Computed values

Calculations on MnO [R-3m] (-3% biaxial strain in the (0001) plane) with rigid-ion Morse (force field) yield a V/N of 10.5 Å3/atom. When unstrained MnO (Fm-3m) is measured, the volume is 10.97 Å³/atom (diffraction). With PBE+D3(BJ), we obtain for 4Hb-TaSe2 [P6_3/mmc] (-2.4% biaxial strain in the (0001) plane) a V/N of 20.0 Å3/atom. When unstrained TaSe2 (P63/mmc) is measured, the volume is 21.67 Å³/atom (diffraction). Calculations on Pt2Si3 [P6_3/mmc] with DFT-PBE yield a V/N of 16.3 Å3/atom. With SevenNet-0 (machine-learned potential), we obtain for α-quartz GeO2 a V/N of 14.3 Å3/atom. In experiments on it, the volume is 13.53 Å³/atom (diffraction). With rVV10, we obtain for LiAsO3 [R3m] a V/N of 14.7 Å3/atom. Measurements on LiAsO3 (R-3) find a volume of 9.48 Å³/atom (diffraction). With DFT-PBE, we obtain for LaScO3 [P3m1] a V/N of 14.2 Å3/atom. When LaScO3 (Pnma) is measured, the volume is 13.31 Å³/atom (diffraction). With DFT-r2SCAN, we obtain for FePtPd2 [Fm-3m] (at 2 GPa) a V/N of 14.6 Å3/atom. Calculations on Nb3ReS4Se4 [P3m1] (+2% biaxial strain in the (0001) plane) with r2SCAN+D3(BJ) yield a V/N of 21.0 Å3/atom.